Calculated properties

- Pb₃MgSe₄ [#166], -1.5% uniaxial strain along [1-100]: PET-OMAD-S (machine-learned potential) energy relative to the unstrained cell 0.744 meV/atom, uniaxial stress, positive in tension -0.608 GPa
- monoclinic indium monoselenide: r²SCAN+D3(BJ) shortest distance from In to another atom 2.676 Å
- UAsSe [#139]: DFT (LDA) density of states within about 0.2 eV of the Fermi level 1.938 states/eV per atom, spin polarisation near the Fermi level 72.80 %, largest spin moment on one atom 1.811 μB [observed: UAsSe (ZrSiS type, P4/nmm): ordered moment = 1.5 μB (for U)]
- selenium trioxide [#63]: HSE06+D3 longest distance from Se to its first shell of neighbours 1.597 Å
- AuS₂I [#20]: rev-vdW-DF2 (remark: doubtful) hole mass (harmonic mean over directions) 1.512 m_e
- 2H-vanadium ditelluride [#194]: HSE06+D3(BJ) volume 23.5 Å³/atom [observed: VTe2 (C2/m): volume = 24.47 Å³/atom (diffraction)]
- WZn₇ [#139]: DFT-PBEsol density of states within about 0.2 eV of the Fermi level 0.259 states/eV per atom
- ordered InAs₀.₃₇₅Sb₀.₆₂₅ [#160]: MACE-MPA-0 (machine-learned potential) formation energy -0.15 eV/atom
- Au₂CdGeS₄ [#31]: DFT-r2SCAN density 6.287 g/cm³, mean distance to the nearest neighbour 2.297 Å, lattice constant a 7.872 Å, lattice constant b 7.205 Å, lattice constant c 6.587 Å, mean distance from the Au site to its 4 nearest neighbours 2.642 Å
- K2AgAuS2 [P-6m2], P-6m2 order with 0% unlike pairs: HSEsol+SOC (remark: doubtful: so small a gap may close between the k-points) calculated band gap 0.03 eV
- K₃NaAg₂SbBi [#1]: DFT-r2SCAN formation energy -0.44 eV/atom
- In₂F₃ [#12]: MS2 calculated band gap 1.02 eV
- tetragonal bilayer strontium ruthenate: AM05 magnetic moment 0.24 μB/atom
- Ba₂CoO₂Cl₂ [#139]: r²SCAN+rVV10 density of states within about 0.2 eV of the Fermi level 0.079 states/eV per atom, spin polarisation near the Fermi level -27.37 %, largest spin moment on one atom 2.560 μB
- BaAgNaSe2 [Cmme]: DFT-HSE06 density 5.210 g/cm³, mean distance to the nearest neighbour 2.815 Å, lattice constant a 5.793 Å, lattice constant b 15.04 Å, lattice constant c 6.234 Å, mean distance from the Na site to its 2 nearest neighbours 2.632 Å
- MnAsS₄ [#12], spins parallel: DFT-HSE06 largest spin moment on one atom 3.174 μB
- Hf₄Ga₂GeC [#164]: DFT-r2SCAN calculated band gap 0.00 eV
- Cu₇Pb [#139], on the lattice of Fe7Pb: DFT (LDA) calculated band gap 0.00 eV
- Sr3PtAl2InSb2 [Amm2]: PET-OMAD-S (machine-learned potential) (remark: without LO-TO splitting) highest zone-center phonon 289 cm-1
- 2H-strontium nickelate: G0W0+BSE median energy of the optical transitions 6.213 eV
- Pb4SnSe2Te3 [R-3m], +1.5% biaxial strain in the (0001) plane: GW (G0W0 from r²SCAN) calculated smallest direct gap 0.701 eV
- ScAgHfSe₄ [#74]: DFT-r2SCAN volume 25.0 Å³/atom
- gallium tantalate [#65]: DFT-HSE06 volume 10.9 Å³/atom
- RbFeF₆ [#166], on the lattice of RbRuF6: DFT-PBEsol (remark: doubtful: two programs disagree under PBEsol) Poisson's ratio (Hill average) 0.302, longitudinal speed of sound in a polycrystal 2.197 km/s, transverse speed of sound in a polycrystal 1.169 km/s, elastic Debye temperature 153.1 K